1. Sc2CaTiO6 in R3: PBE mean atomic volume 12.2 Å³/atom
2. La2Cl3I3 in Amm2: PBE+D3(BJ) mean atomic volume 31.4 Å³/atom
3. orthorhombic Ta2NbPS10 in Pmm2, orthorhombic: PBEsol mean atomic volume 21.5 Å³/atom
4. tetragonal BaSrZr2O6 in P4/mmm, tetragonal, at 6 GPa: PET-OMat-S (machine-learned potential) mean atomic volume 14.3 Å³/atom
5. Bi2TeSe in P3m1, +1% biaxial strain in the (0001) plane: PET-OMat-S+D3(BJ) (machine-learned potential) mean atomic volume 31.7 Å³/atom
6. HgZnS2 in Cm: Stillinger-Weber (force field) mean atomic volume 22.3 Å³/atom
7. YBi2O4Cl in P4/mmm, +1.5% uniaxial strain along [001]: PBE mean atomic volume 17.4 Å³/atom; vs experimental value: unstrained YBi2O4Cl (P4/mmm): volume = 16.46 Å³/atom (diffraction)
8. tetragonal GeSi5N8 in I-4, tetragonal, +2% equibiaxial strain in (110): SevenNet-l3i5+D3(BJ) (machine-learned potential) mean atomic volume 10.1 Å³/atom
9. Cd5ZnO6 in Cm: MACE-MPA-0 (machine-learned potential) mean atomic volume 15.3 Å³/atom
10. rhombohedral Ru2PtNi2Si10 in R3m, rhombohedral: PET-OMat-S (machine-learned potential) mean atomic volume 14.7 Å³/atom
11. cubic MnCl2 in Fm-3m, cubic: PBE+D2 (remark: not the ground state) mean atomic volume 21.3 Å³/atom
12. tetragonal HfZrN2 in P4/mmm, tetragonal: PBEsol mean atomic volume 11.6 Å³/atom
13. Sr2TiNbO6 in P4/mmm, +1.2% uniaxial strain along [001]: PBEsol mean atomic volume 12.5 Å³/atom
14. GdH3O3 in P63/m: PBE mean atomic volume 9.2 Å³/atom; vs experimental value: volume = 9.00 Å³/atom (diffraction)
15. monoclinic Ge3Cl8 in P21/c, monoclinic, uniaxial [010] strain of -1.6%: rev-vdW-DF2 mean atomic volume 24.1 Å³/atom
16. VPtNi in Imm2, -2% uniaxial strain along [100]: PBEsol mean atomic volume 12.5 Å³/atom